Calculated properties

| Compound | Symmetry | Case | Functional | Result | measured |
|---|---|---|---|---|---|
| CHf₂Sb | P6₃/mmc | - | DFT (r2SCAN) | mass per unit volume 11.77 g/cc; E_hull (compound itself excluded from the hull) 23 meV atom⁻¹; cohesive energy 6.59 eV per atom; electronic density of states at the Fermi level N(EF) 0.43 per eV per atom | - |
| Bi₂O₇Ru₂ pyrochlore | - | double counting: fixed, bands: r2scan, kelvin: 600 | r2SCAN+DMFT at 600 K with a fixed double counting | relative change in ρ at one-tenth of the assumed scattering rate 40 %; κe(600 K) from paramagnetic DMFT 8.7 W/m-K | - |
| La₃NS₃(001) | Pnma | - | DFT (r2SCAN) | surface energy σ 0.51 J/m^2 | - |
| chalcopyrite As₂MgSi | - | - | r2SCAN+rVV10 | r2SCAN Boltzmann-transport lattice thermal conductivity κl along the best-conducting direction at 300 K 19.82 W/m-K; ΔκL/κL from natural to isotopically pure composition (r2SCAN+vdW, 300 K) 1.12 % | - |
| C₄Nb₅Zr(001) | C2/m | - | DFT (r2SCAN) | surface energy σ 2.72 J/m^2 | - |
| ZnH₃CPO₄ | R3̄ | - | DFT (r2SCAN) | atomic volume 9.6 Å³/atom | volume = 9.55 Å³/atom (296 K, diffraction) |
| AlLa₂Ni₄Si₃(100) | P4̄m2 | NSP calculation | DFT (r2SCAN) | surface energy σ 1.47 J/m^2 | - |
| LaPd₄Sb₂ | P4₂/mnm | - | r2SCAN, with independent particles | k_film(365 nm) 2.10; 365 nm refractive index (RI) of the film 2.11 | - |
| CN₂Nd₂O₂ | P3̄m1 | - | DFT (r2SCAN) | electronic part of the relative permittivity at the r²SCAN level 3.92 | - |
| Mg₃₀MnO₃₂V | P4/mmm | - | r2SCAN+U | phonon mean free path at 50% cumulative lattice thermal conductivity at 300 K (BTE, r2SCAN+U) 259.3 nm; Γ_4ph/Γ_total of heat-carrying phonons at 300 K (r2SCAN+U, BTE) 3.6 %; increase in κL for isotopically pure versus natural material at 300 K in r2SCAN+U 4.0 % | - |
| ordered Mg₀.₂₅Zn₀.₇₅Te | I4̄2m | - | r2SCAN's bands fitted to HSE06's (with spin-orbit coupling) | HSE06 band gap of the underlying bands, including spin–orbit coupling 2.18 eV | - |
| LuNi2 Laves phase | Fd-3m | - | DFT (r2SCAN) | mass per unit volume 11.31 g/cc; E_hull (compound itself excluded from the hull) -30 meV atom⁻¹; cohesive energy 5.01 eV per atom; electronic density of states at the Fermi level N(EF) 0.57 per eV per atom | - |
| CsH₂O₂P | Pnma | - | hybrid DFT (HSE06) | calculated band gap Eg 6.75 eV | - |
| Na₂O₂Zn(111̄) | P2₁/c | - | DFT (r2SCAN) | surface energy σ 0.69 J/m^2 | - |
| In₂Se₂Te | I4₁md | - | AMSET without the carriers' screening of phonons (r2SCAN's bands fitted to HSE06's, with spin-orbit coupling) | fraction of hole scattering due to polar phonons in the pure crystal at 900 K 96 %; AMSET peak σS² along the most favorable axis divided by σS² along the least favorable axis at equal p-type doping and 900 K 1.0; doping-optimised p-type AMSET power factor along the most favourable axis at 900 K 1.6 μW/(cm K²); p-type conductivity at p = 10¹⁹ cm⁻³ and 900 K (AMSET) 3 S/cm; AMSET-calculated mobility at 900 K for a hole concentration of 10¹⁹ cm⁻³ 2 cm²/(V s) | - |
| Al₉Co₃Y₂(100) | Cmcm | NSP calculation | DFT (r2SCAN) | surface energy σ 1.76 J/m^2 | - |